Computed values

r2SCAN meta-GGA run on orthorhombic Be1 Cu1 Hg1 Te3 [Imm2] finished: density of states within about 0.2 eV of the Fermi level = 0.371 states/eV per atom
SCAN run on tetragonal P4 Pd1 Sn3 [I-42m] finished: density of states within about 0.2 eV of the Fermi level = 0.069 states/eV per atom
HSE12s run on cubic B1 Ni6 Sc2 [Fm-3m] finished: density of states within about 0.2 eV of the Fermi level = 0.644 states/eV per atom
vdW-DF2 run on V6W [R-3], on the lattice of Ta6W finished: density of states within about 0.2 eV of the Fermi level = 2.151 states/eV per atom
DFT (PBEsol) run on orthorhombic Ag1 Cu4 Ir3 [Pmm2] finished: density of states within about 0.2 eV of the Fermi level = 0.898 states/eV per atom
r2SCAN meta-GGA run on trigonal Au3 Bi1 Cu1 In1 [P3m1] finished: density of states within about 0.2 eV of the Fermi level = 0.370 states/eV per atom
WC run on Sr5Ba [P4/mmm], on the lattice of Sr5Ca finished: density of states within about 0.2 eV of the Fermi level = 1.097 states/eV per atom
r2SCAN meta-GGA run on monoclinic Ir1 O4 Sr2 [P2/m] finished: density of states within about 0.2 eV of the Fermi level = 0.213 states/eV per atom, spin polarisation near the Fermi level = -98.00 %, shear modulus (Hill average) = 44.21 GPa, Young's modulus (Hill average) = 113.6 GPa, largest spin moment on one atom = 0.488 μB, Poisson's ratio (Hill average) = 0.285 [measured: Ir1 O4 Sr2 (I41/acd): ordered moment = 0.208 μB (for Ir, at 4 K, by neutron diffraction, on a single crystal)]
DFT (PBEsol) run on orthorhombic C2 Cr3 [Cmcm], under biaxial strain of +1% in the (001) plane finished: density of states within about 0.2 eV of the Fermi level = 0.713 states/eV per atom, energy relative to the unstrained cell = 2.891 meV/atom, mean in-plane stress, positive in tension = 5.604 GPa
HSE06 hybrid DFT run on NiAs-type NbS finished: density of states within about 0.2 eV of the Fermi level = 0.518 states/eV per atom, mean Fermi velocity = 7.189 10⁵ m/s
r2SCAN+rVV10 run on orthorhombic Nb1 Ni2 [Immm], under +1.2% shear between [001] and [100] finished: density of states within about 0.2 eV of the Fermi level = 0.698 states/eV per atom, mean Fermi velocity = 4.025 10⁵ m/s, energy relative to the unstrained cell = 0.298 meV/atom, shear stress = 0.596 GPa
r2SCAN+SOC run on cubic F6 Sr1 V1 [Fm-3m] finished: density of states within about 0.2 eV of the Fermi level = 0.991 states/eV per atom, largest spin moment on one atom = 0.996 μB, largest orbital moment on one atom, in size = 0.120 μB
AM05 run on Sn3SiC [Ima2], at 4 GPa (remark: doubtful) finished: density of states within about 0.2 eV of the Fermi level = 0.296 states/eV per atom
OFR2 run on hexagonal C1 Ru1 Ti2 [P63/mmc] finished: density of states within about 0.2 eV of the Fermi level = 0.725 states/eV per atom
r2SCAN meta-GGA run on V2SiGe [Pmmm] finished: density of states within about 0.2 eV of the Fermi level = 0.673 states/eV per atom, mean Fermi velocity = 4.465 10⁵ m/s
rVV10 run on trigonal Cu1 Ga2 S4 [P-3m1] finished: density of states within about 0.2 eV of the Fermi level = 0.393 states/eV per atom